Computed values

CeRu₃Si₂ (P6/mmm) by r2SCAN => net moment 0.08 μB/atom
NaTmO₂ (C2/c) by r2SCAN (remark: 4f moments left out) => net moment 0.00 μB/atom
Ce2MnN3 (Immm) by r2SCAN => shear modulus 105 GPa, Young's modulus 258 GPa
Cs₂Fe₂O₃Se (R32) by r2SCAN => volume 22.8 Å³/atom
CaGd2O4 (Fd-3m) by r2SCAN => largest atomic moment 6.86 μB, magnetisation 0.00 T, lead of parallel spins over the best other order -4 meV per magnetic atom
Ca2Ir3Pt6B5 (P3m1) by r2SCAN => density 13.22 g/cm³, cohesive energy 6.25 eV/atom, states at Fermi level 0.20 per eV per atom
Mg₂TiNb₈O₁₆ (P2) by r²SCANh => net moment 0.00 μB/atom
KNi₂AlO₆ (R3̄) by r²SCAN+rVV10 => shear modulus 43 GPa, Young's modulus 109 GPa
NbVP (Pnma) by PBE => shear modulus 111 GPa, Young's modulus 284 GPa
LuPt₅P (P4/mmm) by r2SCAN => energy of formation -0.91 eV/atom
Te2SO7 (Pmn21) by r²SCAN+D4 => density 4.61 g/cm³, energy above competing phases -47 meV/atom; vs experimental value: density 4.61 g/cm³ (calculated from X-ray cell)
CsTl₄F₅ (P1̄) by r²SCAN+rVV10 => energy of formation -2.07 eV/atom
GdScIr₄ (F4̄3m) by PBEsol, Reuss's bound at 300 K => Reuss bulk modulus at 300 K by PBEsol 218 GPa
SrPbSb₂ (P4/mmm) by optB86b-vdW => density 7.50 g/cm³, energy above competing phases 62 meV/atom, states at Fermi level 0.55 per eV per atom
cesium strontium bromide (P4/mbm) by r²SCAN+rVV10 => energy of formation -2.28 eV/atom
Ba₂CrRuO₆ (P6₃mc) by r2SCAN => density 6.60 g/cm³, cohesive energy 5.44 eV/atom
KNaSeF6 (P312) by r²SCAN+rVV10 => volume 16.6 Å³/atom
rubidium tetraselenotungstate (Pnma), compare: mixture by PBEsol => band gap in PBEsol 1.24 eV
Gd₂CdSe₄ (I4̄2d) by r2SCAN => energy of formation -1.71 eV/atom
WOI₃ (P4₂/mnm) by r²SCAN+U+rVV10 => net moment 0.00 μB/atom
Gd₂Mg₃Au₅ (I4/m) by PBE => largest atomic moment 6.96 μB, magnetisation 0.80 T, size of the spin polarisation at Fermi level 0.0 %, lead of parallel spins over the best other order 0.0 meV per magnetic atom
V4C3H2 (R-3m) by r2SCAN => bulk modulus 266 GPa
Mn₃SbO₆ (P1) by r²SCAN+U => largest atomic moment 4.15 μB, magnetisation 0.41 T, lead of parallel spins over the best other order -21.7 meV per magnetic atom
BiSnO₂Cl (I4mm) by r²SCAN+rVV10 => energy of formation -1.47 eV/atom
Sn₂(BO₃)I (P321) by r²SCAN+rVV10 => density 4.83 g/cm³, energy above competing phases 33 meV/atom, cohesive energy 4.96 eV/atom
CuSiNS (Pca21) by HSE06 => theoretical band gap 3.02 eV
V₂MoO₈ (P1) by r²SCAN+rVV10 => energy of formation -2.26 eV/atom
Hf₂NbO₅N (Cc) by HSE06 => net moment 0.00 μB/atom
triuranium octoxide (Cmmm) by r²SCAN+U => volume 15.4 Å³/atom; vs experimental value: U3O8 (C222): volume 15.08 Å³/atom (diffraction)
BiCoO(AsO₄) (P1̄) by r²SCAN+U => density 6.56 g/cm³, energy above competing phases -26 meV/atom
Li₂Be(NH₂)₄ (I4̄2m) by HSE06 => net moment 0.00 μB/atom
CuZnAl₄Sb₅ (I4̄) by HSE06 => theoretical least direct gap 1.49 eV